Calculated properties

| compound | symmetry | case | expt. | theory | result |
|---|---|---|---|---|---|
| HfS₂Br₂ | No. 12 | freestanding sheet, 1 monolayer | - | HSE06+D3 | calculated direct band gap 2.809 eV |
| CsInBr3 | P-1 | - | - | LDA | calculated direct band gap 2.581 eV |
| Al₂O₃ (aluminum(III) oxide) | No. 14 | (010) surface, 18.0 Å thick film | bulk Al2O3 (α (sapphire), R-3c): band gap 8.8 eV | r²SCAN | calculated direct band gap 3.888 eV |
| ordered InTe₀.₅Se₀.₅ | No. 164 | freestanding sheet, number of layers: 2 | - | LDA | calculated direct band gap 0.827 eV |
| Sc2GaAlN4 | C2/m | (010) surface, 4.6 Å film | - | HSE06 | calculated direct band gap 1.570 eV |
| Sc2CSe | R3m | - | - | HLE17 | calculated direct band gap 1.206 eV |
| ZrO₂ (zirconium(IV) oxide) | No. 12 | (010) surface, 16.3 Å thick film | bulk ZrO2 (monoclinic, P21/c): smallest direct gap 5.3 eV (electron energy loss spectroscopy) | HSE06 | calculated direct band gap 5.388 eV |
| Ge5Si | P21/m | (010) surface, 4.0 Å film, hydrogen-capped | - | PBEsol | calculated direct band gap 2.046 eV |
| ordered Mg₀.₂₅Zn₀.₇₅O | No. 63 | - | Mg0.25Zn0.75O (alloy, wurtzite, P63mc): band gap 3.8 eV (film, 300 K, optical absorption) | vdW-DF2 | calculated direct band gap 1.556 eV |
| PbGe₂Br₆ | No. 12 | - | - | r²SCAN+rVV10 | calculated direct band gap 2.521 eV |
| CdO (cadmium monoxide) | No. 194 | (10-10) surface, 10.0 Å thick film | bulk CdO (rocksalt, Fm-3m): smallest direct gap 2.3 eV (optical band gap) | HSE06 | calculated direct band gap 1.677 eV |
| Y₂GeCl₂ | No. 166 | - | - | HSE12s | calculated direct band gap 1.006 eV; hole effective mass (harmonic mean over directions) 0.517 m0 |
| Ra₂SrPo₃ | No. 164 | (10-10) surface, 8.7 Å thick film | - | HISS | calculated direct band gap 1.860 eV |
| ordered In₀.₅Ga₀.₅BAs₂ | No. 1 | - | - | HSE06 | calculated direct band gap 0.819 eV |
| CdAs2 | P41212 | (100) surface, 8.4 Å film | - | r²SCAN | calculated direct band gap 0.495 eV |
| Zn₆S₅Te | No. 5 | (100) surface, 11.6 Å thick film | - | r²SCAN | calculated direct band gap 2.400 eV |